GGA-PBE gives HfNbW2C3 (hafnium niobium tungsten carbide) in R3m a formation enthalpy of -0.37 eV per atom.
MACE-MPA-0 (machine-learned potential) gives SnPtS4 in C2/m (remark: doubtful: it includes the strain energy of another functional's geometry) a formation enthalpy of -0.36 eV per atom.
PET-MAD-S 1.6 (machine-learned potential) gives ordered Mg0.5Cd0.125Hg0.125Zn0.25S in Cm a formation enthalpy of -1.21 eV per atom.
LAK predicts that TiNi4As2 in P42/mnm (remark: doubtful: it includes the strain energy of another functional's geometry) has a formation enthalpy of -0.33 eV per atom.
GGA-PBEsol gives CoPtSi4 in R-3m a formation enthalpy of -0.56 eV per atom.
GGA-PBE gives ordered Sn0.25Si0.75O2 in P2 (remark: doubtful: it includes the strain energy of another functional's geometry) a formation enthalpy of -2.25 eV per atom.
rSCAN predicts that a two-dimensional structure of Al3BN4 (remark: doubtful: it includes the strain energy of another functional's geometry) has a formation enthalpy of -0.93 eV per atom.
r²SCAN predicts that ordered ZrSi0.5Ge1.5 in Cm (remark: doubtful: it includes the strain energy of another functional's geometry) has a formation enthalpy of -0.63 eV per atom.
r²SCAN gives MoFe2B4 (molybdenum iron boride) in Immm (remark: doubtful: it includes the strain energy of another functional's geometry) a formation enthalpy of -0.28 eV per atom.
GGA-PBE gives ordered HfMo0.5W0.5O5 in Cm (remark: doubtful: it includes the strain energy of another functional's geometry) a formation enthalpy of -2.55 eV per atom.
optB88-vdW predicts that Sn2TiS2Se4 in P3m1 (remark: doubtful: it includes the strain energy of another functional's geometry) has a formation enthalpy of -0.65 eV per atom.
revPBE gives ordered Sn0.1Si0.4Ge0.5 in Imm2 (remark: doubtful: it includes the strain energy of another functional's geometry) a formation enthalpy of 0.07 eV per atom.
r²SCAN gives a two-dimensional structure of ordered PbGeS0.5SeTe0.5 (remark: doubtful: it includes the strain energy of another functional's geometry) a formation enthalpy of -0.25 eV per atom.
GGA-PBE predicts that CeFeCoP2 (cerium iron cobalt phosphide) in I-4m2 has a formation enthalpy of -1.01 eV per atom.
GGA-PBEsol predicts that Sn2HfGeO8 in Immm has a formation enthalpy of -2.15 eV per atom.
When Pr2O3 (P-3m1) is measured, the formation enthalpy is -1810 kJ/mol (powder, 298.15 K, assessed solution calorimetry). SevenNet-l3i5 (machine-learned potential) gives Pr2O3 (praseodymium oxide) in P-3m1 a formation enthalpy of -3.30 eV per atom.
r²SCAN gives Tl2VCS in P-6m2 a formation enthalpy of 0.13 eV per atom.
r²SCAN gives ordered Cd0.25Hg0.25Zn0.5S in P3m1 (remark: doubtful: it includes the strain energy of another functional's geometry) a formation enthalpy of -0.72 eV per atom.
DFT-LDA gives In3PSb2 in P3m1 a formation enthalpy of -0.09 eV per atom.
r²SCAN predicts that Al6S7 (aluminum sulfide) in P2_1/m (remark: doubtful: it includes the strain energy of another functional's geometry) has a formation enthalpy of -0.95 eV per atom.
DFT-LDA gives InGa5As2PSb3 in Cm (remark: doubtful: it includes the strain energy of another functional's geometry) a formation enthalpy of -0.17 eV per atom.
SevenNet-0 (machine-learned potential) predicts that Cu2TiCr3S8 (copper titanium chromium sulfide) in R-3m has a formation enthalpy of -0.80 eV per atom.
GGA-PBE predicts that PtNiSi2 (platinum nickel silicide) in Pmn2_1 (remark: doubtful: it includes the strain energy of another functional's geometry) has a formation enthalpy of -0.54 eV per atom.
GGA-PBEsol predicts that YZrB4 in Immm (remark: doubtful: it includes the strain energy of another functional's geometry) has a formation enthalpy of -0.84 eV per atom.